crystal, space group, system, method, remark, result, expt.
PtNi₃Si₄ (platinum nickel silicide), Pm, -0.8% biaxial strain in the (001) plane, PET-OMat-S (machine-learned potential), -, cell volume per atom 12.9 Å³ per atom, -
Ge₄SSeTe₂, -, nanosheet, DFT-r2SCAN, doubtful, IP 4.64 eV, -
indium oxide fluoride (InOF), Fddd, -0.75% biaxial strain in the (010) plane, DFT-PBE, -, length of lattice vector a 7.088 Å; lattice constant b 8.540 Å; c-axis lattice parameter 10.24 Å; theoretical density 6.419 g/cc; average nearest-neighbour interatomic distance 2.159 Å; min. F–1NN distance 2.157 Å, "InOF (Fddd): a = 7.039, b = 8.356, c = 10.186 Å (diffraction, on the paper's own axes); unstrained InOF (Fddd): density = 6.6 g/cm³"
WMo₃Se₅Te₃, P3m1, at 2 GPa, GLLB-SC, -, computed band gap 0.61 eV, -
nickelous oxide (NiO), -, "nanosheet, on the lattice of SnO", RPBE, doubtful, electronic density of states near the Fermi level (within about 0.4 eV) 0.963 states/eV per atom; spin polarisation of the electronic states near the Fermi level -65.07 %; highest phonon frequency at q = 0 for the cell used in the calculation 470.7 cm-1; maximum site-projected spin moment 1.086 Bohr magnetons, -
Pt₂Hg₂O₇ (platinum mercury oxide), Fd3̄m, -, DFT-PBEsol, doubtful: it includes the strain energy of another functional's geometry, formation energy per atom -0.53 eV atom⁻¹, -
orthorhombic ferrous disulfide, -, -1.6% uniaxial strain along [001], GW (G0W0 from PBE), "doubtful: the k-points may have missed a band edge, or a crossing of bands", "computed direct gap Eg,dir 1.339 eV", -
Ni2H, R-3m, spins alternating (0001) planes, DFT-PBE, doubtful, electronic density of states near the Fermi level (within about 0.4 eV) 1.057 states/eV per atom, -